Simulation summary

crystal & space group & case & lab value & functional & remark & result \\
\hline
rhombohedral RbCrSe$_{2}$ & R-3m & - & - & r2SCAN+rVV10 & the magnetic order is undecided & largest atomic moment 3.00 μB; magnetisation 0.36 T; lead of parallel spins over the best other order 0.0 meV per magnetic atom \\
PbSeO3 & P21/m & - & - & the Bethe-Salpeter equation (on r2SCAN's bands) & - & binding energy of the lowest singlet exciton by the Bethe-Salpeter equation 0.322 eV \\
Ca4Hg3Zn4F18 & P-1 & - & - & an independent-particle absorption spectrum (r2SCAN, shifted to HSE06's gap) & - & birefringence at 589 nm 0.418; refractive index at 589 nm 1.83; calculated height of the onset of absorption above the band gap 0.30 eV \\
hexagonal LaNiGe & P6$_{3}$/mmc & - & - & r2SCAN & - & volume 21 Å³ per atom \\
Li2ZnGeO4 & I-4m2 & - & - & r2SCAN & - & electron effective mass 0.41 electron masses \\
monoclinic Y$_{5}$Se$_{7}$ & C2/m & - & - & r2SCAN & - & mean ε2 of the transitions between bands from 800 to 2500 nm 3.6; mean absorption of a small sphere in water from 700 to 1350 nm 7.1 μm² per μm³; mean absorption of a small sphere in water from 400 to 700 nm 1.8 μm² per μm³ \\
tetragonal ordered Rb$_{0.5}$K$_{0.5}$ClF & I4mm & - & - & r2SCAN+rVV10 & - & formation energy -2.1 eV per atom \\
monoclinic antimony orthophosphate (SbPO$_{4}$) & P2$_{1}$/m & - & - & r2SCAN, of the electrons alone, at long wavelengths & - & birefringence 0.165; refractive index 1.872 \\
tetragonal Li$_{2}$CaTeI$_{2}$ & I4/mmm & - & - & r2SCAN+rVV10 & - & calculated Kane energy of the transition across the least direct gap 3.85 eV \\
trigonal RaAg$_{2}$S$_{2}$ & P-3m1 & - & - & r2SCAN, of the electrons alone & - & refractive index 2.545; birefringence 0.043 \\
tetragonal Li$_{7}$Cu$_{2}$Au$_{2}$Si$_{4}$ & P-42m & - & - & r2SCAN & - & volume 13 Å³ per atom \\
orthorhombic Ra$_{2}$GeO$_{4}$ & Pnma & - & - & r2SCAN & - & magnetic moment 0.0 μB per atom \\
orthorhombic dicesium telluride (Cs$_{2}$Te) & Pnma & - & formation enthalpy -363 kJ/mol (at 298.15 K, by solution calorimetry) & r2SCAN+rVV10 & - & formation energy -1.3 eV per atom \\
tetragonal Ag$_{3}$SbPo$_{4}$ & I-42m & - & - & r2SCAN & - & density 7.32 g/cm³; cohesive energy 2.40 eV/atom; states at Fermi level 0.216 per eV per atom \\
orthorhombic La$_{4}$As$_{3}$Te & Cmmm & - & - & r2SCAN & - & density 6.12 g/cm³; energy above competing phases 11 meV/atom; cohesive energy 5.20 eV/atom; states at Fermi level 0.27 per eV per atom \\
tetragonal Ba$_{2}$ZrSe$_{4}$ & P4$_{2}$/ncm & - & - & derived from perturbation theory for the dielectric response (r2SCAN) & - & largest principal refractive index 2.80; largest principal Born charge of Zr 8.35 e \\
orthorhombic K$_{2}$Pd$_{3}$Se$_{4}$ & Fddd & temperature: 300 & - & Boltzmann equation in PET-MAD, on a structure that the potential relaxed and DFT didn't & - & share of the lattice thermal conductivity that is tunnelling between modes at 300 K by the Boltzmann equation in a learned potential 15 %; share of the heat-carrying phonons' scattering that is by four-phonon collisions at 300 K by the Boltzmann equation in a learned potential 17 %; free path beyond which half of the heat is carried at 300 K by the Boltzmann equation in a learned potential 7.0 nm \\
rhombohedral ordered Cs$_{0.5}$K$_{0.5}$NbO$_{3}$ & R3m & - & - & r2SCAN & - & formation energy -2.7 eV per atom \\
tetragonal tantalum orthoborate (TaBO$_{4}$) & I4$_{1}$/a & - & - & r2SCAN & - & electronic permittivity by r2SCAN 5.30 \\
monoclinic YHfTaO$_{6}$ & P2$_{1}$/c & - & - & HSE06 & - & calculated band gap 6.1 eV \\
monoclinic Ga$_{2}$NbSbO$_{8}$ & P2 & - & - & r2SCAN & - & hole mass in the heaviest direction 15.67 mₑ; holes' distance to the next band at their edge 0.12 eV; electrons' least distance to the next band, among the states near their edge 0.67 eV; holes' least distance to the next band, among the states near their edge 0.00 eV \\
Sr2Zn2I & P63/mmc & - & - & r2SCAN+rVV10 & - & volume 31 Å³ per atom \\
tetragonal HfTcH & P4/mmm & - & - & PBEsol & - & density 12.60 g/cm³; states at Fermi level 0.46 per eV per atom \\
Tl2Cu2TiS4 & P42/mcm & - & - & r2SCAN & - & volume 22 Å³ per atom \\
Cu2WS4 & P-42m & - & - & r2SCAN+rVV10 & - & electron effective mass 1.08 electron masses \\
trigonal ordered CaIn$_{1.5}$Al$_{0.5}$ & P3m1 & - & - & r2SCAN, for the best-conducting or the mean polarisation & - & energy of the lowest plasmon for the best-conducting or the mean polarisation 11.82 eV \\
monoclinic Na$_{3}$TiOF$_{5}$ & P2$_{1}$ & - & - & r2SCAN & - & magnetic moment 0.0 μB per atom \\
rhombohedral potassium hexafluorovanadate(V) (KVF$_{6}$) & R-3 & - & - & r2SCAN+rVV10 & - & density 3.19 g/cm³; energy above competing phases -115 meV/atom; cohesive energy 4.52 eV/atom \\
orthorhombic RbSeO$_{2}$F & Ama2 & no spin & - & r2SCAN & - & formation energy -1.7 eV per atom \\
orthorhombic CaMgAg & Pnma & - & - & PBEsol & - & calculated band gap 0.0 eV \\
YCuSnS3 & Cmcm & - & - & r2SCAN & - & volume 21 Å³ per atom \\
alpha-stannous sulfide & Pnma & - & - & derived from perturbation theory for the dielectric response (r2SCAN) & - & largest principal refractive index 3.66; mean Born charge of Sn 3.48 e \\